Simulation summary

Calculations on Ag2V3S6Te (space group P-62m) ([1-100] axis strained uniaxially by +2.4%) with PBEsol+SOC yield a calculated bandgap of 0.00 eV.
With PBEsol, we obtain for cubic BaF2 a ρ of 4.972 g cm⁻³, an average nearest-neighbour interatomic distance of 2.669 Å, a lattice constant a of 6.164 Å and an average Ba-site bond length (8 nearest neighbors) of 2.669 Å. As measured, it has a density of 4.89 g/cm³ (undoped) and a = 6.19 Å.
With PBEsol, we obtain for MoNi (space group P4/mmm) ((001) biaxial strain, ε = +1.6%) a volume per atom of 12.9 Å³/atom.
With optB88-vdW, we obtain for ordered Sn0.25Ge0.25Si0.5O2 (space group Imm2) ([010] axis strained uniaxially by +0.5%) a reciprocal of the direction-averaged inverse hole effective mass of 1.484 m_0, an E_strain of 0.278 meV per atom and a σ_uniaxial (tensile > 0) of 1.842 GPa.
Calculations on Sn6As3I2Cl (space group C2/m) (P = 0.5 GPa) with PBE yield a lattice constant a of 7.454 Å, a cell parameter along the b axis of 12.93 Å, a length of lattice vector c of 7.906 Å, a ρ of 5.634 g cm⁻³, an average nearest-neighbour interatomic distance of 3.013 Å and a min. As–1NN distance of 2.901 Å.
With vdW-DF-cx, we obtain for MoSTe (space group R3m) ((0001) biaxial strain, ε = -1.2%) a volume per atom of 20.9 Å³/atom.
Calculations on rutile NiF2 (space group P42/mnm) with PBEsol (remark: not the ground state) yield a volume per atom of 10.9 Å³/atom. When NiF2 (P42/mnm) is measured, the volume is 11.11 Å³/atom (diffraction).
With PBEsol+D3, we obtain for MgSiO3 (space group R32) (+2.4% strain along [1-100], no Poisson relaxation) (remark: doubtful) a reciprocal of the direction-averaged inverse hole effective mass of 2.507 m_0.
Calculations on half-Heusler TaFeSb ((001) biaxial strain, ε = +1%) with WC (remark: doubtful) yield an electron band mass of 0.34 m_0.
With MACE-MPA-0 (machine-learned potential), we obtain for Pb3Ge2Si (space group P3m1) a bulk modulus B_0 of 38 GPa.
With PBEsol, we obtain for Ti2SiPb (space group P-6m2) ((0001) biaxial strain, ε = -1.5%) a volume per atom of 18.9 Å³/atom.
With RPBE, we obtain for ordered Cr2Ga0.5In0.5C (space group P-6m2) (keeping the Cr4GaAlC2 lattice) a density of states N(E) averaged over approximately E_F ± 0.2 eV of 0.774 states/eV per atom.